Simulation summary

crystal  space group  system  method  remark  result  experimental value
sulphotsumoite (Bi3STe2)  -  P substituting for S (P_{S}), 1 in every 6 substituted  r2SCAN+D3(BJ)  -  calculated largest E_g near the Fermi energy 0.210 eV; calculated energy of the lowest unoccupied state relative to the highest occupied state 0.000 eV  -
BrNNb  P3m1  atomically thin sheet, 1-layer slab  PBE+D3(BJ)  -  enthalpy of formation -0.64 eV atom⁻¹  -
NbS4Ta  -  atomically thin sheet  PBEsol  doubtful  density of states within about 0.4 eV of the Fermi energy 0.617 states/eV per atom  -
fcc La(001) surface  -  slab thickness = 7.7 Å  r2SCAN+D3(BJ)  -  work function Φ 2.77 eV  La (P63/mmc): work function = 3.5 eV (photoelectric measurement)
NiPt  R-3m  -  PBE  -  cell parameter a 2.715 angstrom; cell length c 12.75 angstrom; density ρ 15.53 g/cm3; ⟨d_NN⟩ 2.641 angstrom; shortest nearest-neighbor distance 2.641 angstrom  -
As2CaGaLi(11-20) surface  P3m1  slab thickness = 6.2 Å  PBEsol  -  γ_surf 0.70 J m⁻²  -
Hg2O4Si  Fddd  -  PBE+D3(BJ)  -  enthalpy of formation -1.39 eV atom⁻¹  -
Mo2ReS5Se  Cm  atomically thin sheet, 1-layer slab  LDA  -  cleavage energy E_cl 0.41 J m⁻²  -
Sb4S3Se3  Pmn21  -  PBE+D3(BJ)  -  enthalpy of formation -0.32 eV atom⁻¹  -
Bi2GaIn(11-20) surface  P3m1  slab thickness = 6.9 Å  PBE  -  ionization energy 4.24 eV  -
Ge2HfSi2Ti  C2  -  PBE  -  cell parameter a 5.052 angstrom; lattice parameter b 8.654 angstrom; cell length c 5.112 angstrom; density ρ 7.303 g/cm3; ⟨d_NN⟩ 2.646 angstrom; β (conventional cell) 119.5 °  -
As2CaCo2  I4/mmm  -  PBE  -  net magnetic moment μ 0.26 μ_B/atom  -
MoSe2Te2Ti  P3m1  neutral Te antisite on the Se site (Te_{Se}) (next to 3 Mo), 24-atom supercell, elemental reference states  LDA  doubtful: it includes the strain energy of another functional's geometry  formation enthalpy 0.45 eV  -
WMoN  I41md  (110) surface, 4.5 Å film  WC  -  density of states within about 0.2 eV of the Fermi energy 0.974 states/eV per atom  -
MgO3Zn2  I-4m2  neutral missing Mg atom (v_{Mg}), -2.4% biaxial (001) strain, 30-atom supercell, elemental reference states  MACE-MPA-0 (machine-learned potential)  -  formation enthalpy 6.68 eV  -
HfOSe7Ta3  Pmm2  -  PBE  doubtful: it includes the strain energy of another functional's geometry  alloy formation enthalpy from the Pmmm parent compounds HfTa3O8 and HfTa3Se8 57.67 meV/atom  -